formula & space group & case & expt. & theory & remark & result \\
\hline
Au2PbP2 & Cmcm & - & a = 3.236, b = 11.371, c = 11.218 Å (diffraction, on the paper's own axes) & PBEsol & - & unit-cell edge length a 3.225 Å; unit-cell edge length b 11.39 Å; lattice parameter c 11.21 Å \\
GaIn₂Te₃(100) surface & Immm & 4.3 Å film & - & PBE & - & N(E) within ~0.2 eV of E_F 0.575 states/eV per atom \\
BrCsF₆(112̄0) surface & R3̄ & 8.0 Å film & - & PBE+D3 & - & E_vac − E_VBM 8.35 eV \\
AlBiFe₂O₆ & R3 & Ti at the Fe position (site 1 of 2), 1 in 8 & - & r2SCAN & doubtful: the moment doesn't fit the electron count, so bands are partly filled on this k-mesh & total spin magnetic moment of the cell 4.145 μB; maximum local spin moment 3.976 μB \\